Calculated properties

r²SCAN+rVV10 gives triclinic GaMoSbSe5 (P1) a net moment of 0.00 μB per atom. r2SCAN meta-GGA gives orthorhombic Cu2ZrRuO6 (Pmn21) a net moment of 0.00 μB per atom. r2SCAN meta-GGA predicts that Y2ZnRuO6 (Pbcm) (remark: the magnetic order is undecided) has a net moment of 0.00 μB per atom. r²SCAN+rVV10 predicts that CuInAlTe4 (I-4) has a net moment of 0.00 μB per atom. r2SCAN meta-GGA gives hexagonal Au2GaSi2 (P63/mmc) a net moment of 0.00 μB per atom. r2SCAN meta-GGA predicts that YMgPd (P-62m) has a net moment of 0.00 μB per atom. r2SCAN meta-GGA gives tetragonal Sr7Sc2Hf4V2As2O17 (I4/mmm) a net moment of 0.00 μB per atom. r²SCAN+rVV10 predicts that monoclinic ScCrTaO7 (C2/c) has a net moment of 0.00 μB per atom. r2SCAN meta-GGA gives orthorhombic LaAu3Zn5 (Cmcm) a net moment of 0.00 μB per atom. r²SCAN+U predicts that CrTc2O2F7 (C2/c) has a net moment of 0.00 μB per atom. r2SCAN meta-GGA gives monoclinic CuPd2F6 (C2/m) a net moment of 0.00 μB per atom. r²SCAN+rVV10 gives triclinic TiWS4 (P1) a net moment of 0.00 μB per atom. r2SCAN meta-GGA predicts that FeB (I41/amd) has a net moment of 1.06 μB per atom. In the lab, FeB (Pnma) shows a saturation moment per atom of 0.549 μB (powder, magnetometry). r²SCAN+rVV10 predicts that MoMn3As3 (C2/m) has a net moment of 1.06 μB per atom. r2SCAN meta-GGA predicts that Ca2MgMn2P2O2 (I4/mmm) has a net moment of 0.00 μB per atom. HSE06 hybrid DFT predicts that orthorhombic CuZnGaSe2S (C222) has a net moment of 0.00 μB per atom. r2SCAN meta-GGA gives monoclinic PbBi2MgO8 (P2) a net moment of 0.00 μB per atom. r2SCAN meta-GGA predicts that rhombohedral Ti21W28C34 (R3) has a net moment of 0.00 μB per atom. DFT (PBEsol) gives orthorhombic YFe4Si2 (Pnnm) (remark: the magnetic order is undecided) a net moment of 0.00 μB per atom. r2SCAN meta-GGA predicts that Cu5C2S (P1) has a net moment of 0.00 μB per atom. r²SCAN+rVV10 predicts that monoclinic HfW2O6 (P21/c) has a net moment of 0.00 μB per atom. r2SCAN meta-GGA gives monoclinic V3O4 (P2/c) a net moment of 0.00 μB per atom. r2SCAN meta-GGA predicts that AgPtAuO2 (P2/m) (remark: the magnetic order is undecided) has a net moment of 0.03 μB per atom. r2SCAN meta-GGA gives orthorhombic BaLaSbO5 (Pna21) a net moment of 0.00 μB per atom.